At the HSE06 level, TiTa2C2 (C2/c) (remark: doubtful: it includes the strain energy of another functional's geometry) shows a ΔEf of -0.79 eV atom⁻¹.

At the r2SCAN-L level, ScAgSe2 (P212121) (remark: doubtful: it includes the strain energy of another functional's geometry) shows a ΔEf of -1.20 eV atom⁻¹.

At the vdW-DF2 level, ScGeBiTe4 (R3m) (remark: doubtful: it includes the strain energy of another functional's geometry) shows a ΔEf of -0.45 eV atom⁻¹.

According to OFR2, U2Pt2In (P4/mbm) (remark: not the ground state; doubtful: it includes the strain energy of another functional's geometry) has a ΔEf of -0.56 eV atom⁻¹.

At the r2SCAN level, BaSr3Ir4 (Pm) shows a ΔEf of -0.33 eV atom⁻¹.

According to r2SCAN+rVV10, Sc2BiSbTe6 (Pm) (remark: doubtful: it includes the strain energy of another functional's geometry) has a ΔEf of -0.80 eV atom⁻¹.

At the LDA level, La4Ag3Sn (I4/mmm) (remark: doubtful: it includes the strain energy of another functional's geometry) shows a ΔEf of -0.35 eV atom⁻¹.

According to HSE06, CaMnIrO4 (P2/m) (remark: doubtful: it includes the strain energy of another functional's geometry) has a ΔEf of -1.76 eV atom⁻¹.

At the LDA level, Al3Sb2As (Cmcm) (remark: doubtful: it includes the strain energy of another functional's geometry) shows a ΔEf of -0.09 eV atom⁻¹.

According to PET-OMat-S (machine-learned potential), Ti7VSi8 (Pmmm) has a ΔEf of -0.50 eV atom⁻¹.

According to r2SCAN+D4, sodium trifluorocuprate (NaCuF3) (Pnma) has a ΔEf of -2.32 eV atom⁻¹.

According to TM, In2AuCoSb2 (R-3m) (remark: doubtful: it includes the strain energy of another functional's geometry) has a ΔEf of -0.05 eV atom⁻¹.

According to r2SCAN, Mg6Y6Rh2Ag2ZnAu (P-6) has a ΔEf of -0.51 eV atom⁻¹.

At the PBEsol level, RuCo2Al (Fm-3m) shows a ΔEf of -0.12 eV atom⁻¹.

At the AM05 level, PtAg4 (I4/m) (remark: doubtful: it includes the strain energy of another functional's geometry) shows a ΔEf of 0.02 eV atom⁻¹.

At the WC level, MgNiGa (P-62m) (remark: doubtful: it includes the strain energy of another functional's geometry) shows a ΔEf of -0.29 eV atom⁻¹.

At the r2SCAN level, CuFeS2 (I-42d) (remark: not the ground state; doubtful) shows a ΔEf of -0.26 eV atom⁻¹. When CuFeS2 (I-42d) is measured, the formation enthalpy is -186 kJ/mol (chalcopyrite, 298 K).

According to HSE06+D3(BJ), ordered Hf0.2Zr0.8Se1.4Te0.6 (P3m1) has a ΔEf of -1.39 eV atom⁻¹.

According to PBEsol, Ag2HgSnS2Se2 (P1) has a ΔEf of -0.21 eV atom⁻¹.

According to mBEEF, FeHgO (C2/m) (remark: doubtful: it includes the strain energy of another functional's geometry) has a ΔEf of -0.60 eV atom⁻¹.

According to PBEsol, TaIr2RuSi2 (I4mm) has a ΔEf of -0.67 eV atom⁻¹.

At the PET-OMat-S (machine-learned potential) level, silver antimony disulfide (AgSbS2) (Pnma) shows a ΔEf of -0.19 eV atom⁻¹. As measured, AgSbS2 (phase not stated) has a formation enthalpy of -103 kJ/mol, or -0.267 eV/atom (298 K, EMF).

According to LDA, copper germanium sulphide (Cu2GeS3) (Cmc21) (remark: doubtful: it includes the strain energy of another functional's geometry) has a ΔEf of -0.41 eV atom⁻¹. Experiment gives Cu2GeS3 (Cc) a formation enthalpy of -213.7 kJ/mol (298 K, EMF with Cu4RbCl3I2 solid electrolyte).

According to PBEsol, CaC2N2S2 (C2/c) has a ΔEf of -0.43 eV atom⁻¹.